Computed values

WC predicts that Mn2FeGa (P4/mmm) has an average volume per atom of 11.8 Å3/atom.
DFT-LDA gives Cr2Al (P-3m1) (parallel magnetic moments) an average volume per atom of 11.7 Å3/atom.
DFT (PBEsol) gives BaCu3O4 (Cmmm) (uniaxially strained by -2.25% along [100]) an average volume per atom of 14.6 Å3/atom. As measured, unstrained BaCu3O4 (Cmmm) has a volume of 14.97 Å³/atom (diffraction).
DFT (PBEsol) gives Sr2CuO2I (R-3m) (-2.4% isotropic strain within the (0001) plane) an average volume per atom of 22.5 Å3/atom.
BEEF-vdW predicts that Cu3Tl2SeS (R3m) has an average volume per atom of 23.0 Å3/atom.
SevenNet-l3i5 (machine-learned potential) gives La2TaNbO8 (C2) (-0.8% isotropic strain within the (100) plane) an average volume per atom of 14.0 Å3/atom.
DFT (PBEsol) predicts that Mg2TiO4 (P-3m1) has an average volume per atom of 11.3 Å3/atom.
DFT (PBEsol) predicts that ZnGa2SeTe3 (P1) (P1-ordered, unlike-pair fraction 50%) has an average volume per atom of 28.1 Å3/atom.
DFT (r2SCAN) gives K2CdSi (Cmcm) an average volume per atom of 33.1 Å3/atom.
DFT (PBEsol) predicts that CaPtGe2 (R-3m) has an average volume per atom of 19.6 Å3/atom.
DFT (PBEsol) predicts that PtInPb (P4/nmm) has an average volume per atom of 23.4 Å3/atom.
HISS predicts that SrTiH4 (R-3m) has an average volume per atom of 10.5 Å3/atom.